Simulation summary

r2SCAN meta-GGA run on LiMn3CrO8 (R3m) finished: atomic volume = 10.3 Å³/atom
r2SCAN meta-GGA run on Sr2NbMoO6 (P-1) finished: atomic volume = 13.0 Å³/atom
r2SCAN meta-GGA run on ScNiRhGe3 (I4/mmm) finished: atomic volume = 16.2 Å³/atom
r2SCAN+rVV10 run on CsSrBr2Cl (Cmcm) finished: atomic volume = 36.7 Å³/atom
HSE06+D3 run on RuO(SeO3) (C2/m) finished: atomic volume = 11.8 Å³/atom
r2SCAN+D4 run on LiBiS2 (R-3m) finished: atomic volume = 21.2 Å³/atom
r2SCAN meta-GGA run on NbPtBe (Pnma) finished: atomic volume = 13.6 Å³/atom
DFT (PBE) run on oP10-chromium tetraboride finished: atomic volume = 7.3 Å³/atom; vs lab value: CrB4 (Immm): volume 7.48 Å³/atom (293 K, diffraction)
r2SCANh run on NaLiZnS2 (P3m1) finished: atomic volume = 18.2 Å³/atom
DFT (PBE) run on CaFeSi (P4/nmm) finished: atomic volume = 18.8 Å³/atom
r2SCAN meta-GGA run on Sr2Cu2CoO2S2 (I4/mmm) finished: atomic volume = 15.6 Å³/atom; vs lab value: volume 15.68 Å³/atom (diffraction)
r2SCAN+rVV10 run on Tl2Cl3 (thallium sesquichloride) (R-3) finished: atomic volume = 31.0 Å³/atom
r2SCAN meta-GGA run on LiEu4MgN2 (R-3m) finished: atomic volume = 25.0 Å³/atom
HSE06 hybrid DFT run on KLiF2 (I41/amd) finished: atomic volume = 14.7 Å³/atom
HSEsol run on Cs2AgInBr6 (cesium silver indium bromide) (P-3m1) finished: atomic volume = 34.2 Å³/atom
DFT (PBE) run on Ca3Ga2N4 (C2/c) finished: atomic volume = 14.0 Å³/atom
r2SCAN meta-GGA run on LuY2H4 (R-3m) finished: atomic volume = 14.4 Å³/atom
r2SCAN meta-GGA run on Na3AlF6 (trisodium hexafluoroaluminate) (P21/c) finished: atomic volume = 11.5 Å³/atom; vs lab value: volume 11.79 Å³/atom (295 K, diffraction)
r2SCAN+U run on CoMnFeOsO6 (R3) finished: atomic volume = 10.6 Å³/atom
r2SCAN+rVV10 run on CaVP2Se6 (P2/c) finished: atomic volume = 24.8 Å³/atom
PBE+D3 run on (SF3)(BF4) (trifluorosulfonium tetrafluoroborate) (R3m) finished: atomic volume = 15.3 Å³/atom; vs lab value: (SF3)(BF4) (Pnma): volume 13.77 Å³/atom (diffraction)
r2SCAN meta-GGA run on La3Pd3In3H2 (P-62m), treated as non-magnetic finished: atomic volume = 20.4 Å³/atom
r2SCAN meta-GGA run on Ti4Mn3Cu (Im-3m), treated as non-magnetic finished: atomic volume = 13.2 Å³/atom
r2SCAN meta-GGA run on W2NiBeSi2 (Cmcm) finished: atomic volume = 11.8 Å³/atom